Calculated properties

Na2Zn2O3 in #14, -3.6% isotropic strain within the (100) plane / HSE06@PBE / theoretical energy band gap: 2.9 eV
Ge3SSe2 in Immm / TPSS / theoretical energy band gap: 0.0 eV
AlBN2 in #156, -1% [11-20] uniaxial strain / GW (G₀W₀@PBE) / theoretical energy band gap: 5.5 eV
NbFeSb in F-43m / WC / theoretical energy band gap: 0.5 eV; vs experimental value: band gap = 0.41 eV (room-temperature FTIR reflectance)
Sn3Ge3N8 in Imm2 / DFT (PBEsol) / theoretical energy band gap: 0.5 eV
DyY in #166 / DFT (LDA) / theoretical energy band gap: 0.0 eV
ordered Ba0.5Sr0.5Hf0.5Ti0.5O3 in #47, uniaxial [001] strain of -3%, laterally clamped / DFT (PBEsol) / theoretical energy band gap: 2.4 eV
CoCu in #156, -1% isotropic strain within the (0001) plane / AM05 / theoretical energy band gap: 0.0 eV
2H-CuAlO2 in #194 / revTPSS / theoretical energy band gap: 1.9 eV
MgSiN2 in #156, lattice parameters set to MgGeN2 values / mBJ / theoretical energy band gap: 1.9 eV; vs experimental value: unstrained MgSiN2 (Pna21): band gap = 5.6 eV (X-ray emission and absorption)
Ga2Al5As7 in #5, C2 ordering, 52% unlike pairs / HSE06@PBE / theoretical energy band gap: 2.1 eV
bronze-phase TiO2, +2.4% isotropic strain within the (010) plane / DFT (PBEsol) / theoretical energy band gap: 2.8 eV; vs experimental value: TiO2 (TiO2 (B), C2/m): band gap = 3.0 eV (n-type)
Cd4MnS5 in #160, biaxially strained by -3% in the (0001) plane, cell otherwise fixed / WC / theoretical energy band gap: 0.4 eV
GeSiC2 in P3m1 / HSE06@PBE / theoretical energy band gap: 2.6 eV
MnP-type VAs in #62, +2% isotropic strain within the (010) plane / DFT (PBE) / theoretical energy band gap: 0.0 eV; vs experimental value: unstrained VAs (Pnma): band gap = 0 eV (metallic, no gap)
51R-SiC in R3m / mBJ / theoretical energy band gap: 2.9 eV; vs experimental value: SiC (phase not stated): band gap = 2.86 eV (single crystal, 300 K, optical absorption)
CuPt in P4/mmm, +2.25% shear strain between [100] and [001] / DFT (PBE) / theoretical energy band gap: 0.0 eV
In5Ga3Se8 in P3m1 / DFT (r2SCAN) / theoretical energy band gap: 0.8 eV
ordered W0.25Mo0.75S1.5Se0.5 in #25 / PBE+rVV10L / theoretical energy band gap: 0.8 eV
Pb3Ti2O7 in #139 / DFT (r2SCAN) / theoretical energy band gap: 1.8 eV
ilmenite-type MgSnO3 in R-3, -1% biaxial strain in the (0001) plane / DFT (PBEsol) / theoretical energy band gap: 2.8 eV; vs experimental value: MgSnO3 (phase not stated): optical gap = 3.38 eV (film, direct allowed, spray-deposited from 1:1 Mg:Sn solution, annealed at 500 C, Tauc plot)
Na2CuScF6 in #225 / DFT (PBE) (remark: doubtful: the gap is so narrow that the bands may be crossed or inverted) / theoretical energy band gap: 0.1 eV
PbSnSe3, free-standing 2D crystal, in-plane uniaxial ε = +2.4%, ⊥ shortest lattice translation, other dimensions kept constant / rev-vdW-DF2 / theoretical energy band gap: 0.0 eV
HfSnS4 in #156 / PBE0 / theoretical energy band gap: 2.6 eV